MgSn2PbTe4 [No. 10] was studied in DFT-PBEsol, where its V/N equals 30.5 Å³ per atom.
RhSn2 [No. 70] was studied in PET-MAD-S 1.6 (machine-learned potential), where its G_VRH equals 38.95 GPa, its Hill Young's modulus E_H equals 102.0 GPa, its isotropic Poisson ratio (VRH) equals 0.309, its polycrystalline P-wave velocity equals 3.871 km s⁻¹, its v_t (polycrystal) equals 2.036 km s⁻¹ and its Θ_D (elastic) equals 249.5 K.
Within r2SCAN-L, Fe3Pd3Pt2Ni2 [No. 6] is found to have a density of states N(E) averaged over approximately E_F ± 0.2 eV of 0.858 states/eV per atom, an electron spin polarization in an energy window around E_F of -59.21 % and a maximum spin magnetic moment on a single atom of 3.044 μB.
Within DFT (r2SCAN), moissanite-6H (SiC) is found to have a G_VRH of 202.7 GPa, a Hill Young's modulus E_H of 468.9 GPa, a second-order elastic constant C11 of 523.2 GPa, a second-order elastic constant C12 of 110.3 GPa and a second-order elastic constant C13 of 51.66 GPa. In experiments on it, the shear modulus is 195 GPa (α (mainly 6H), ceramic, hot-pressed, Al-based sintering aid, ultrasonic wave speeds), the Young's modulus is 450 GPa (6H, approximate value), the C11 is 501 GPa (6-layer polytype, single crystal, 300 K), the C12 is 92 GPa (6H, 70 to 300 K) and the C13 is 50 GPa (6H, single crystal).